Computed values

According to PBEsol, Y4Ag3Zn (space group P4/mmm) has a lowest zone-center optical phonon frequency (negative if imaginary) of 53.84 cm^-1.
At the HISS+SOC level, the neutral V(S) defect (site 1 of 3) in W2S3Se (space group Imm2) (supercell of 24 atoms) shows a theoretical widest gap in the density of states around EF of 0.646 eV and a theoretical energy of the lowest unoccupied state relative to the highest occupied state of 0.646 eV.
At the r2SCAN level, the platinum silicide(110) surface (space group I4/mcm) (film thickness 11.6 Å) shows a mean nearest-neighbor separation of 2.394 Å, a height difference between the highest and lowest nuclei in the film of 9.566 Å and a min. internuclear distance of 2.378 Å.
According to r2SCAN, the (110) facet of plattnerite (lead dioxide) (film thickness 7.1 Å) has a VBM depth below vacuum of 8.0 eV.
According to PET-OMAD-S (machine-learned potential), YAuAgAl (space group F-43m) has a ΔHf of -0.6 eV/atom.
According to HSEsol, a thin film exposing the (001) face of Ni4Au2Sn7 (thickness: approx. 8 Å, indexing: ordered cell, substitution: Pb for outermost Sn) has a theoretical VBM–CBM gap of 0.0 eV.
At the r2SCAN+rVV10 level, the Pb(Zr) defect in 1T-zirconium ditelluride (dopant: Pb, 5.56%) shows a mean density of states in a window of roughly ±0.4 eV centred on EF of 0.269 states/eV per atom.
According to PBEsol, the In(Sn) defect in Ba2Sr3Ga5Sn (space group P-6m2) (substituted fraction x = 1/4) (remark: doubtful) has a mean density of states in a window of roughly ±0.4 eV centred on EF of 0.421 states/eV per atom.
According to PBEsol, the PtCu2Al(010) surface (space group C2/m) (film thickness 4.2 Å) has an electron work function of 4.4 eV.
At the r2SCAN level, the neutral Ga(i) defect in Ga2Al2P3As (space group Pm) (32-atom host supercell, chemical potentials taken from the elemental phases) (remark: doubtful) shows a ΔEf of 3.7 eV.
According to optB88-vdW+U+SOC, V substituting for Ag in delafossite AgAlO2 (space group R-3m) (1 in 7) has a total spin magnetic moment of the cell of 2 μB, a maximum site-projected spin moment of 2.011 μB and a max. abs. orbital moment on a single atom of 0.006 μB.
At the SOGGA level, the neutral V(Ge) defect (next to 1 Ge, 2 Si and 1 Sn) in Sn5Ge3Si4 (space group P1) (24-atom host supercell, chemical potentials taken from the elemental phases) (remark: doubtful: it includes the strain energy of another functional's geometry) shows a ΔEf of 1.4 eV.
According to HSE06, manganese aluminum germanide (space group Pnma) has a theoretical VBM–CBM gap of 1.7 eV. When MnAlGe (P4/nmm) is measured, the band gap is 0 eV (metallic, no gap).
According to r2SCAN+rVV10, the In(Fe) defect in LiSr2Fe2N3 (space group C2/c) (substituted fraction x = 1/8) (remark: doubtful: it includes the strain energy of another functional's geometry) has a substitution energy E_sub of 2.4 eV.
At the PBEsol level, the La5Ag3(110) surface (space group P4/mmm) (film thickness 13.3 Å) shows a γ_surf of 0.9 J/m^2.
At the PBEsol level, the Sc(Nb) defect (next to 2 Al, 6 Mo and 6 Nb) in Nb6Mo5Al (space group C2/m) (substituted fraction x = 1/12) shows a mean density of states in a window of roughly ±0.4 eV centred on EF of 0.704 states/eV per atom.
At the vdW-DF2 level, Fe3Co2Ga3 (space group R3m) shows a mean density of states in a window of roughly ±0.4 eV centred on EF of 0.828 states/eV per atom and a maximum site-projected spin moment of 2.451 μB.
At the r2SCAN+SOC level, the neutral Te(Y) defect (next to 3 Ge and 3 Te) in Y8GaGe3Te4 (space group R-3m) (32-atom host supercell, chemical potentials taken from the elemental phases) (remark: doubtful: it includes the strain energy of another functional's geometry) shows a ΔEf of 2.9 eV.
At the HSE06 level, the MgCdZnSe3(11-20) surface (space group P3m1) (film thickness 8.3 Å) shows a γ_surf of 0.3 J/m^2.
At the r2SCAN level, FeSc2Si2 (space group Immm) shows a mean density of states in a window of roughly ±0.4 eV centred on EF of 0.593 states/eV per atom.
At the GW (G0W0 from PBEsol) level, YTaO4 (space group I41md) shows a theoretical smallest direct gap of 5.238 eV. As measured, YTaO4 (C2/c) has a band gap of 5.0 eV (transmittance).
According to r2SCAN+D3(BJ)-ATM, the As(P) defect in Rh4SiP (space group R-3m) (substituted fraction x = 1/4) has a substitution energy E_sub of 1.1 eV.
According to r2SCAN, the neutral V(N) defect in B1 scandium nitride (32-site supercell, μ_Sc at the Sc-rich limit) has a ΔEf of -0.4 eV.
According to r2SCAN, Cl substituting for S in a sheet of Mg2Ga2S2Se3 (25% Cl) (remark: doubtful: the k-mesh, or the interpolation on it, may be too coarse) has an electron work function of 4.1 eV.